First-principles data

DFT-r2SCAN run on hexagonal Ni2Al5 (P6_3/mmc) finished: mean density of states in a window of roughly ±0.4 eV centred on EF = 0.329 states/eV per atom
DFT-PBEsol run on rhombohedral CdAl (R-3m), (10-10) face, 3.4 Å thick film finished: calculated energy gap = 0.0 eV
r2SCANh run on MgZnO2 (P-4m2) finished: calculated widest band gap in the vicinity of the Fermi level = 3.509 eV, calculated ε(lowest unoccupied) − ε(highest occupied) = 3.509 eV [measured: MgZnO2 (alloy, P63mc): band gap 4.5 eV (film)]
PBE+D3(BJ) run on tetragonal FeS (P4/nmm) finished: atomic volume = 15 A^3/atom [measured: volume 17.03 Å³/atom (298 K, diffraction)]
DFT-HSE06 run on trigonal WMoS4 (P-3m1), Bi_Mo defect, sublattice concentration 1/8 finished: maximum spin magnetic moment on a single atom = 0.207 Bohr magnetons
HSE06@PBE run on NaHS, (100)-oriented film, about 11 Å thick, orientation given in the ordered crystal's axes, with potassium in place of the outermost sodium finished: calculated energy gap = 3.9 eV
DFT-PBEsol run on tetragonal NbCo2Al (P4/mmm), neutral Co_Nb defect, 32-site supercell, all Δμ = 0 relative to the elemental phases finished: defect formation enthalpy ΔHf = 0.1 eV
DFT-PBEsol run on trigonal Ga2NP (P3m1), (11-20) face, 3.5 Å thick film finished: ionization potential (IP) = 5.5 eV
DFT-PBE run on orthorhombic MgZnSnO4 (Imma) finished: ΔHf = -1.8 eV per atom
DFT-PBE run on spinel MgRh2O4, neutral V_Mg defect, 28-site supercell, all Δμ = 0 relative to the elemental phases finished: defect formation enthalpy ΔHf = 4.5 eV
DFT-PBE run on rock-salt ScN, (001) face, 6.8 Å thick film finished: calculated energy gap = 0.2 eV [measured: bulk ScN (Fm-3m): band gap 0.9 eV]
DFT-PBEsol run on Nb2AsP (Pmm2), (100) surface, 5.1 Å film finished: surface energy σ = 2.7 J/m^2
DFT-PBEsol run on RuP, (100)-oriented film, with a thickness of about 8 Å finished: work function Φ = 5.0 eV
DFT-PBEsol run on tetragonal BaLaCuBO5 (P4bm), In_Cu defect, sublattice concentration 1/4 finished: unit-cell parameter a = 5.624 Å, cell length c = 7.454 Å, average distance from the dopant site to its 4 nearest neighbors = 2.069 Å, ΔV/V (per-atom volumes) = 2.847 %
DFT-PBEsol run on rhombohedral Al5PAs4 (R3m), (11-20) face, 8.0 Å thick film finished: conduction band minimum below the vacuum level = 4.2 eV
DFT-PBEsol run on cubic LaO (Fm-3m), (110) face, 5.4 Å thick film finished: work function Φ = 2.6 eV
DFT-PBE run on SnSiO4 (Cmmm), (010) surface, 13.0 Å film finished: calculated energy gap = 1.4 eV
DFT-PBE run on Ge2N2O, (110) film, about 9 Å thick finished: unit-cell parameter a = 4.928 Å, unit cell dimension b = 9.853 Å, average nearest-neighbor distance ⟨dNN⟩ = 1.797 Å, separation of the outermost nuclei along the surface normal = 7.168 Å
DFT-PBE run on monoclinic LaScO3 (P2_1/m) finished: B0 = 85 GPa
DFT-PBEsol run on hexagonal TaSi (P6_3/mmc), (0001) face, 14.8 Å thick film (remark: doubtful: it includes the strain energy of another functional's geometry) finished: surface energy σ = 1.4 J/m^2
DFT-PBEsol run on hexagonal TaNbN2 (P-6m2), neutral Ta_Nb defect, 36-site supercell, all Δμ = 0 relative to the elemental phases finished: defect formation enthalpy ΔHf = 0.0 eV
DFT-PBE run on rhombohedral HgZnSeTe (R3m), In_Zn defect, sublattice concentration 1/7 finished: unit-cell parameter a = 4.433 Å, cell length c = 21.74 Å, average distance from the dopant site to its 4 nearest neighbors = 2.877 Å, ΔV/V (per-atom volumes) = 2.604 %
DFT (LDA) run on trigonal B2NP (P3m1), neutral V_P defect, calculated in a cell of 36 atoms finished: cell spin magnetic moment = 1 Bohr magnetons, maximum spin magnetic moment on a single atom = 0.402 Bohr magnetons
optB88-vdW run on monoclinic MgZn2S3 (Cm) finished: calculated Eg (direct) = 2.347 eV